Q: What does r2SCAN+rVV10 give for LaYO4 (space group P1) (+3% biaxial strain in the (010) plane)?
A: The E$_{strain}$ is 14.41 meV atom⁻¹ and the ⟨σ$_∥$⟩ (tension positive) is 5.286 GPa.

Task: estimate the r2SCAN+rVV10 result for RuAl$_5$ (space group P$\bar{6}$2m, no. 189).
Answer: V/N 15 Å3/atom

Q: What does r2SCAN-L give for B20 PtAl (space group P213) (+3.6% uniaxial strain along [111])?
A: The DOS within ~0.2 eV of E$_F$ is 0.223 states/eV per atom, the E$_{strain}$ is 10.67 meV atom⁻¹ and the uniaxial stress σ (positive in tension) is 6.362 GPa.

Task: estimate the DFT (PBEsol) result for K2PdO2 (space group Cmc21).
Answer: lowest Γ-point phonon frequency excluding acoustic modes (imaginary reported as negative) 22.66 cm-1, ⟨ε$_∞$⟩ 4.296 and static refractive index n(0) averaged over directions 2.073

Q: What does r2SCAN meta-GGA give for TaNiGa (space group I4mm, no. 107)?
A: The lowest Γ-point phonon frequency excluding acoustic modes (imaginary reported as negative) is 140.7 cm-1, the ab-plane electron-phonon resistivity at room temperature is 17.21 μΩ cm, the 300 K lattice-scattering resistivity along c is 13.13 μΩ cm, the electron-phonon interaction constant lambda is 0.350 and the electron MFP at room temperature is 8.686 nm.

Task: estimate the PET-OMAD-S (machine-learned potential) result for Rb4HCl2Br (space group P2/m) (+1% uniaxial strain along [100]).
Answer: E$_{strain}$ 0.149 meV atom⁻¹ and uniaxial stress σ (positive in tension) 0.141 GPa

Task: estimate the DFT (PBEsol) result for CsAuS (space group Cmcm).
Answer: V/N 33 Å3/atom

Q: What does BEEF-vdW give for Zn4Te3Se (space group Amm2)?
A: The formation energy from the elements is -0.5 eV/atom.

Task: estimate the DFT (PBEsol) result for GaBAs$_2$ (space group P$\bar{4}$m2, no. 115) (pressurized to 6 GPa) (remark: doubtful: two programs disagree under PBEsol).
Answer: lattice thermal conductivity in the c direction at room temperature 50.93 W m⁻¹ K⁻¹

Task: estimate the r2SCAN meta-GGA result for zinc-blende ZnS (space group F-43m) (+0.8% biaxial strain in the (110) plane) (remark: without LO-TO splitting).
Answer: maximum zone-center phonon frequency (no LO-TO splitting) 269 cm-1
As measured, unstrained ZnS (F-43m) has a highest zone-centre phonon of 276.9 cm⁻¹ (inelastic neutron scattering at room temperature).

Q: What does PBEsol+DMFT give for RuTe2 (space group Pa-3) (at 2 GPa)?
A: The largest persistent d-electron local moment in the paramagnet is 0.000 μ_B and the maximum short-time (τ = 0) d-shell moment is 1.331 μ_B.

Task: estimate the WC result for Pd$_2$PtAu (space group P4/mmm, no. 123).
Answer: DOS within ~0.2 eV of E$_F$ 1.563 states/eV per atom and Fermi velocity averaged over the Fermi surface 2.685 10⁵ m/s

Q: What does MS1 give for ScNiGa$_5$ (space group P4/mmm, no. 123)?
A: The V/N is 16 Å3/atom.

Q: What does r2SCAN meta-GGA give for Ni$_5$InTe (space group P4/mmm, no. 123)?
A: The formation energy from the elements is 0.0 eV/atom.

Task: estimate the r2SCAN meta-GGA result for Ga$_2$BN$_2$P (space group Imm2, no. 44).
Answer: calculated direct band gap 1.663 eV

Task: estimate the r2SCAN meta-GGA result for Ca$_3$SSe$_2$ (space group Immm, no. 71) (remark: without LO-TO splitting).
Answer: maximum zone-center phonon frequency (no LO-TO splitting) 229 cm-1

Q: What does HSE06 hybrid DFT give for CaLaZnNbO6 (space group P1)?
A: The lowest Γ-point phonon frequency excluding acoustic modes (imaginary reported as negative) is 54.53 cm-1.

Task: estimate the r2SCAN+D3(BJ) result for HfTeSe (space group C2/m, no. 12) (remark: without LO-TO splitting).
Answer: maximum zone-center phonon frequency (no LO-TO splitting) 207 cm-1

Q: What does PET-OMat-S (machine-learned potential) give for AgCu$_3$In$_2$ (space group P3m1, no. 156) (remark: without LO-TO splitting)?
A: The maximum zone-center phonon frequency (no LO-TO splitting) is 208 cm-1.

Q: What does vdW-DF3-opt1 give for V$_3$Pd$_2$ (space group I4/mmm, no. 139) (same cell size and shape as V$_3$Au$_2$)?
A: The calculated E$_g$ is 0.0 eV.

Task: estimate the HSE06 hybrid DFT result for LaSc$_2$Ga$_2$ (space group I4/mmm, no. 139).
Answer: bulk elastic modulus 66 GPa

Q: What does optB88-vdW give for ordered WSe$_{1.5}$Te$_{0.5}$ (space group P3m1, no. 156) (+3% isotropic strain within the (0001) plane)?
A: The V/N is 24 Å3/atom.

Task: estimate the r2SCAN meta-GGA result for TlGeI$_3$ (space group R$\bar{3}$, no. 148) (remark: without LO-TO splitting).
Answer: maximum zone-center phonon frequency (no LO-TO splitting) 168 cm-1

Q: What does GAM give for Cd$_2$Sn$_2$AsSb$_3$ (space group C2, no. 5) (-1.5% [100] uniaxial strain)?
A: The calculated E$_g$ is 0.0 eV.

Task: estimate the HSE06 hybrid DFT result for AlVO$_4$ (space group C2/m, no. 12).
Answer: mean bond length between the Al site and its 6 nearest neighbours 1.910 Å

Task: estimate the DFT (PBEsol) result for CuPt$_4$ (space group I4/m, no. 87).
Answer: V/N 14 Å3/atom

Task: estimate the HSE06 hybrid DFT result for In$_2$Al$_2$PAs$_3$ (space group P$\bar{4}$m2, no. 115) (-1% isotropic strain within the (110) plane).
Answer: a 4.128 Å, lattice parameter c 11.57 Å, crystallographic density D$_x$ 4.542 g/cm^3, mean nearest-neighbour distance 2.494 Å, distance from phosphorus to the closest atom in its first coordination shell 2.539 Å and maximum first-shell bond length around phosphorus 2.539 Å

Q: What does LAK give for Hf$_2$Al (space group P6$_3$/mmc, no. 194)?
A: The V/N is 20 Å3/atom.

Task: estimate the vdW-DF2 result for AlInSbBi (space group Pmm2, no. 25) (-2.4% isotropic strain within the (010) plane) (remark: without LO-TO splitting).
Answer: maximum zone-center phonon frequency (no LO-TO splitting) 267 cm-1

Q: What does r2SCAN meta-GGA give for LuScAu2O6 (space group P2/m) (+4.5% biaxial strain in the (100) plane)?
A: The a is 6.320 Å, the lattice constant b is 3.373 Å, the lattice parameter c is 6.899 Å, the crystallographic density D$_x$ is 8.226 g/cm^3, the mean nearest-neighbour distance is 2.062 Å and the distance from oxygen to the closest atom in its first coordination shell is 1.967 Å.

Task: estimate the r2SCAN+SOC result for HfNb3CN3 (space group Amm2) (remark: doubtful: it includes the strain energy of another functional's geometry).
Answer: formation energy from the elements -1.2 eV/atom

Q: What does r2SCAN meta-GGA give for BAl$_2$As$_2$Sb (space group Pm, no. 6)?
A: The V/N is 21 Å3/atom.